cubic HfAuGa (F-43m, cubic) was studied in PBEsol, where its frequency of the lowest Γ-point optical mode (negative values denote imaginary frequencies) equals 156.5 cm^-1 and its birefringence n∥ − n⊥ relative to the optic axis equals 0.000. cubic Na₈SeO₃ (Pm-3m, cubic) was studied in LDA, where its Hill shear modulus equals 23.98 GPa, its Young's modulus E in the Hill approximation equals 60.99 GPa, its highest Γ-point phonon frequency of the simulation cell equals 336.4 cm^-1, its Poisson's ratio (Hill) equals 0.272, its polycrystalline longitudinal sound velocity equals 5.328 km/s and its transverse acoustic velocity vT in polycrystalline form equals 2.983 km/s. tetragonal Ca₂ScTaO₆ (I4/m, tetragonal) was studied in AM05, where its frequency of the lowest Γ-point optical mode (negative values denote imaginary frequencies) equals -138.9 cm^-1. Within r2SCAN, hexagonal TiAs (P6₃/mmc, hexagonal) (at a pressure of 5 GPa) is found to have a mean density of states in a window of roughly ±0.2 eV centred on EF of 0.424 states/eV per atom. Experimentally, Zr2Al (I4/mcm) has a = 6.854, c = 5.501 Å (powder, X-ray diffraction). Experimentally, Zr2Al (phase not stated) has a density of 5.654 g/cm³ (X-ray density). Zr2Al (I4/mcm) was studied in r2SCAN, where its ρ equals 5.515 g/cm3, its mean nearest-neighbour distance equals 2.852 Å, its unit-cell edge length a equals 6.818 Å, its cell length c equals 5.426 Å and its mean distance between the aluminum site and the 10 closest atoms equals 2.882 Å. hexagonal YPdAl (P-62m, hexagonal) was studied in PBEsol, where its ρ equals 6.357 g/cm3, its mean nearest-neighbour distance equals 2.753 Å and its mean distance between the palladium site and the 9 closest atoms equals 2.823 Å. chalcopyrite CuGaTe₂ (uniaxial strain ∥ [001]: +1.5%) was studied in MACE-MPA-0 (machine-learned potential) (remark: without LO-TO splitting), where its ω_max(Γ) equals 191 cm^-1. hexagonal TiWS₂Te₂ (P-6m2, hexagonal) (uniaxial strain ∥ [11-20]: +1%) was studied in rVV10, where its frequency of the lowest Γ-point optical mode (negative values denote imaginary frequencies) equals 28.20 cm^-1. trigonal ZrMoSe₃Te (P3m1, trigonal) ((0001) plane strained biaxially by +1%) was studied in r²SCAN+rVV10, where its unit-cell edge length a equals 3.552 Å, its cell length c equals 13.38 Å, its ρ equals 6.268 g/cm3, its mean nearest-neighbour distance equals 2.655 Å, its distance from tellurium to the closest atom in its first coordination shell equals 2.896 Å and its largest Te–ligand distance in the first coordination shell equals 2.896 Å. Within HSE06, rhombohedral Ga₃Al₂P₂Sb₃ (R3m, rhombohedral) ((0001) plane strained biaxially by -0.5%) is found to have a mean atomic volume of 25 Å3/atom. Within PBEsol, monoclinic AlGa₃TiO₈ (Cm, monoclinic) is found to have a relative permittivity εr (electronic contribution, averaged over directions) of 4.302 and a long-wavelength refractive index n∞ averaged over polarisation directions of 2.074. tetragonal Y₂CuSn (P4/mmm, tetragonal) was studied in PBEsol, where its mean density of states in a window of roughly ±0.2 eV centred on EF equals 0.909 states/eV per atom, its mean Fermi velocity ⟨vF⟩ equals 2.830 10⁵ m/s, its Hill shear modulus equals 28.32 GPa, its Young's modulus E in the Hill approximation equals 75.11 GPa, its elastic stiffness c11 equals 113.2 GPa and its elastic stiffness c12 equals 33.14 GPa.